At the HSE06 level, tetragonal CaCl2Cs2I2 (#139) shows a lattice constant a of 5.512 Å, a lattice constant c of 19.36 Å, a density of 3.560 g/cm³, a mean distance to the nearest neighbour of 3.160 Å and a mean distance from I to its nearest neighbour of 3.145 Å. According to rVV10, monoclinic Ga2SeTe4 (#12) has a shear modulus (Hill average) of 13.42 GPa, a Young's modulus (Hill average) of 33.81 GPa, a highest zone-centre vibration of the computed cell of 231.9 cm⁻¹ and a Poisson's ratio (Hill average) of 0.260. At the optB88-vdW level, a neutral Cu-on-Ru antisite defect in tetragonal Ru2NiCu intermetallic (#123) (calculated in a cell of 36 atoms) shows a density of states within about 0.4 eV of the Fermi level of 1.206 states/eV per atom. At the r²SCAN level, a monoclinic ordered In0.6Al0.4P(100) slab (#5) (t_film = 4.5 Å) shows a computed smallest direct gap of 1.320 eV. Measurements on In0.6Al0.4P (alloy, P63mc) find a band gap of 2.23 eV (nanostructure, 300 K, photoluminescence). At the PET-OMAD-S (machine-learned potential) level, a tetragonal tantalum ruthenium germanide TaRu2Ge(100) slab (#139) (t_film = 8.3 Å) shows a surface energy of 2.23 J/m². At the PET-OMAD-S (machine-learned potential) level, Sr2AgZn (Amm2) shows a lowest optical phonon at the zone centre (negative if imaginary) of 85.50 cm⁻¹. At the HSE06 level, a La-on-Mo substitution in WC-type molybdenum mononitride (#187) (12.5% La-doped) shows a density of states within about 0.4 eV of the Fermi level of 0.357 states/eV per atom. According to WC, a (010) surface slab of hafnium copper germanide Hf2CuGe (approximately 8 Å thick, indexed in the ordered unit cell, with Au on the outermost Cu sites) has a work function of 4.19 eV. At the r²SCAN level, a Hf-on-Al substitution in beta-nickel monoaluminide (6.25% Hf-doped) shows a density of states within about 0.4 eV of the Fermi level of 0.426 states/eV per atom. According to GGA-PBEsol, a (100) surface slab of Ti2Pt intermetallic (approx. thickness 8 Å, Cu instead of the outermost Pt) has a density of states within about 0.2 eV of the Fermi level of 1.263 states/eV per atom. According to r²SCAN, a (10-11)-oriented surface of rhombohedral V3Ru2Ga2 intermetallic (#166) (t_film = 10.7 Å) has a density of states within about 0.2 eV of the Fermi level of 0.638 states/eV per atom. According to GAM, a neutral native P interstitial in monoclinic HfPTe (#12) (30-atom simulation cell, with respect to the elemental phases) (remark: doubtful: it includes the strain energy of another functional's geometry) has a defect formation energy of 3.59 eV. According to MACE-MPA-0 (machine-learned potential), monoclinic CrFeP4RhRu (#6) has a transverse speed of sound in a polycrystal of 3.439 km/s and an elastic Debye temperature of 487.7 K. At the HSE06 level, RbTeS2 (P1) shows a bulk modulus of 12 GPa. According to rev-vdW-DF2, ε-tungsten hemicarbide has a density of states within about 0.4 eV of the Fermi level of 0.558 states/eV per atom. At the MS-B86bl level, a neutral S-on-Se antisite in Y8CSe3S4 (R-3m) (32-atom cell) shows a density of states within about 0.4 eV of the Fermi level of 0.339 states/eV per atom. According to HSE06, a Na-on-Sr substitution (8-fold site) in orthorhombic strontium palladium phosphide Sr3PdP4 (#71) (1 of 12 replaced) has a density of states within about 0.4 eV of the Fermi level of 0.178 states/eV per atom. According to r²SCAN, a (010)-oriented surface of orthorhombic IrF4 (iridium(IV) fluoride) (#43) (t_film = 16.7 Å) has a net moment of 0.31 μB per atom. According to LDA+U, a monoclinic cesium zinc arsenide CsZnAs(010) slab (#12) (t_film = 6.3 Å) has an ionization potential of 3.81 eV. According to EV93, a monoclinic ordered InAs0.4Sb0.6(010) slab (#8) (t_film = 9.0 Å) has an electron affinity of 3.40 eV. At the GGA-PBEsol level, a neutral native Te interstitial in tetragonal O2TeU2 (#139) (calculated in a cell of 25 atoms) shows a net spin moment of the cell of 27.79 μB and a largest spin moment on one atom of 2.012 μB. According to r²SCAN, a neutral Sr-on-Pt antisite defect (5-fold site) in tetragonal strontium ruthenium platinum germanide Sr2RuPt3Ge4 (#115) (30-atom simulation cell, with respect to the elemental phases) has a defect formation energy of 3.57 eV. At the SevenNet-0 (machine-learned potential) level, the (001) surface of Ni2SeTe2 (P-1) (5.0 Å film) shows a surface energy of 0.12 J/m². According to optB86b-vdW, a Pb-on-Sb substitution in tetragonal silver copper antimonide AgCuSb (#129) (1 of 8 replaced) (remark: doubtful: it includes the strain energy of another functional's geometry) has a substitution energy of 0.28 eV. At the DD-RSH-CAM+SOC level, CsRbCa2Bi2 (P4mm) shows a computed band gap of 1.36 eV. At the r²SCAN level, a Cd-on-Si substitution (site 2 of 2) in β-iron disilicide (3.12% Cd-doped) shows a lattice constant a of 9.883 Å, a lattice constant b of 7.760 Å, a lattice constant c of 7.797 Å, a mean distance from the doped site to its 9 nearest neighbours of 2.559 Å and a change in volume per atom of 1.970 %. At the HSE06 level, triclinic cadmium mercury telluride Cd6HgTe7 (#1) shows a computed widest gap near the Fermi level of 1.248 eV and a computed gap between filled and empty levels of 1.248 eV. At the MACE-MPA-0 (machine-learned potential) level, orthorhombic vanadium boride V3B2 (#63) (remark: doubtful: it relaxed to a cell whose proportions differ from the given one's by over 8%) shows an energy of formation of -0.42 eV per atom. In the lab, V3B2 (P4/mbm) shows a formation enthalpy of -303.76 kJ/mol (298 K). At the GGA-PBEsol level, a neutral Ag-on-In antisite defect (site 2 of 2) in tetragonal Ti12AgIn3 intermetallic (#123) (32-atom simulation cell, with respect to the elemental phases) shows a defect formation energy of 0.87 eV. According to HSE06+D3(BJ), a two-dimensional crystal of monoclinic ordered ZrS0.5SeTe0.5 (#8) (1 ML) (remark: doubtful: this k-mesh is coarse for a metal) has an ionization potential of 5.48 eV. According to HSE06, the (110) surface of FeCr2Se4 (C2/m) (17.0 Å film) (remark: doubtful: the run may have ended in a false, metastable or unconverged electronic or spin state) has a computed band gap of 0.00 eV. According to rVV10, the (110) surface of HfGe2 (Cmcm) (14.7 Å film) has a density of states within about 0.2 eV of the Fermi level of 0.334 states/eV per atom.